Calculated properties

GGA-PBEsol gives Sr2NF (R-3m) (remark: without LO-TO splitting) an ω_max(Γ) of 426 cm⁻¹.
PET-MAD-S 1.6 (machine-learned potential) gives intermetallic Pt6SnPb5 (R32) (-0.75% equibiaxial strain in (0001)) (remark: without LO-TO splitting) an ω_max(Γ) of 162 cm⁻¹.
HSE gives Zn2PtAg (P4/mmm) (remark: without LO-TO splitting) an ω_max(Γ) of 190 cm⁻¹.
GGA-PBEsol predicts that NiCuTe (nickel copper telluride) (F-43m) (-2% equibiaxial strain in (001)) (remark: without LO-TO splitting) has an ω_max(Γ) of 234 cm⁻¹.
HSE12 gives intermetallic Cs2SrCdBi2 (P-4m2) (at the lattice parameters of Cs2SrMgBi2) (remark: without LO-TO splitting) an ω_max(Γ) of 138 cm⁻¹.
GGA-PBEsol predicts that MgTlAsCl6 (P312) (at the lattice parameters of MgTlSbCl6) (remark: without LO-TO splitting) has an ω_max(Γ) of 281 cm⁻¹.
r²SCAN gives TiMoNiAl (F-43m) (remark: without LO-TO splitting) an ω_max(Γ) of 324 cm⁻¹.
SevenNet-0+D3(BJ) (machine-learned potential) gives ZnGa2O4 spinel (uniaxial strain ε = +3% along [110]) (remark: without LO-TO splitting) an ω_max(Γ) of 663 cm⁻¹. When unstrained ZnGa2O4 (Fd-3m) is measured, the highest zone-centre phonon is 706 cm⁻¹ (powder, Raman).